double perovskite IrCaBa2O6, uniaxial strain ε = +0.8% along [001]; r²SCAN (remark: not the ground state); largest spin moment on one atom 0.000 μB
NaMoCs2F6 (Fm-3m), under biaxial strain of +2.4% in the (111) plane; optB86b-vdW; largest spin moment on one atom 2.600 μB
Hg3FeO3F3 (P1); r²SCAN; largest spin moment on one atom 4.070 μB
MnBr2 (C2/m), +3% shear strain between [010] and [001]; GGA-PBE; largest spin moment on one atom 4.287 μB [measured: unstrained MnBr2 (trigonal, P-3m1): ordered moment 5 μB (for Mn, 1.35 K)]
monoclinic MnLi2S2O8; r²SCAN; largest spin moment on one atom 4.600 μB [measured: ordered moment 4.59 μB (for Mn, 1.85 K, neutron powder diffraction)]
NaZnCoF6 (P42nm); r²SCAN; largest spin moment on one atom 3.240 μB
cubic perovskite BiFeO3; HSE; largest spin moment on one atom 4.020 μB [measured: BiFeO3 (rhombohedrally distorted perovskite, R3c): ordered moment 4.11 μB (single crystal, for Fe)]
Os2EuSi2 (Fddd); PBE+U; largest spin moment on one atom 6.700 μB
alpha-CoSO4, moments aligned ferromagnetically; r²SCAN; largest spin moment on one atom 2.731 μB [measured: CoSO4 (α, Cmcm): ordered moment 3.3 μB (for Co, 4.2 K)]
Nb2TiNaO6 (P4/mmm); GGA-PBEsol; largest spin moment on one atom 1.991 μB
MnNaF4 (P2_1/c); r²SCAN; largest spin moment on one atom 3.764 μB [measured: ordered moment 3.5 μB (for Mn, 4 K, neutron powder diffraction)]
α-MnTe, under biaxial strain of +2.4% in the (0001) plane; WC; largest spin moment on one atom 4.109 μB [measured: unstrained MnTe (NiAs type, P63/mmc): ordered moment 5 μB (for Mn)]
CoV9C6 (I4/m); GGA-PBE; largest spin moment on one atom 0.000 μB
Fe2BaSe4 (P6_322); LAK; largest spin moment on one atom 3.426 μB [measured: Fe2BaSe4 (I4/m): ordered moment 2.09 μB (for Fe, at 2 K, by neutron diffraction, on a powder)]
MnI2 (C2/m); HSE; largest spin moment on one atom 4.511 μB [measured: MnI2 (hexagonal, P-3m1): ordered moment 4.6 μB (for Mn, neutron diffraction)]
Cs2Ag2CrO4 (C2/m); PBE+U; largest spin moment on one atom 2.980 μB
MnS (P6_3/mmc); LDA (VWN); largest spin moment on one atom 2.705 μB [measured: MnS (α, Fm-3m): ordered moment 5 μB (for Mn, low temperature, neutron diffraction)]
VZrHf2O8 (Pmm2); rSCAN; largest spin moment on one atom 1.117 μB
NiSrK2N6O12 (Fm-3), at p = 1.5 GPa; BLYP; largest spin moment on one atom 1.363 μB
Ni3ZnO4 (R-3m), under biaxial strain of -1% in the (0001) plane; GGA-PBEsol; largest spin moment on one atom 1.270 μB; energy relative to the unstrained cell 1.570 meV/atom; mean in-plane stress, positive in tension -2.629 GPa
NiEuAs (P6_3/mmc); PBE+U; largest spin moment on one atom 6.710 μB
TaVO4 (P-4m2), with the lattice vectors of ScTaO4; r²SCAN; largest spin moment on one atom 1.878 μB
AgHoS2 (I4_1/amd), with the lattice vectors of HoAgSe2; r²SCAN; largest spin moment on one atom 3.884 μB
Sc2BiTiO6 (R3); revPBE; largest spin moment on one atom 0.335 μB
VY2MgO6 (P2_1/c); r²SCAN; largest spin moment on one atom 0.970 μB
Mn2LaSr3O8 (Amm2); PBE+U; largest spin moment on one atom 3.590 μB
ilmenite-type SnMnO3 (R-3), under biaxial strain of -2.25% in the (0001) plane; r²SCAN; largest spin moment on one atom 4.517 μB; energy relative to the unstrained cell 13.05 meV/atom; mean in-plane stress, positive in tension -7.632 GPa
Al4Ce (I4/mmm); RPBE; largest spin moment on one atom 0.690 μB
NiCs2O2 (I4/mmm); GGA-PBE; largest spin moment on one atom 1.119 μB
V7LiO12 (C2/m); r²SCAN; largest spin moment on one atom 1.890 μB
Mn3Pb2O8 (R-3m); PBE+U; largest spin moment on one atom 3.210 μB
CrBa3O4F (I4/mcm); r²SCAN; largest spin moment on one atom 2.720 μB